Simulation summary

Calculations on Bi2Ru2O7 pyrochlore (-1.5% biaxial strain in the (110) plane) with r²SCAN yield a volume of 12 Å³/atom. Measurements on NaCl (Fm-3m) find a volume of 22.43 Å³/atom (298 K, diffraction). Calculations on halite (NaCl) with MACE-MPA-0 (machine-learned potential) yield a volume of 23 Å³/atom.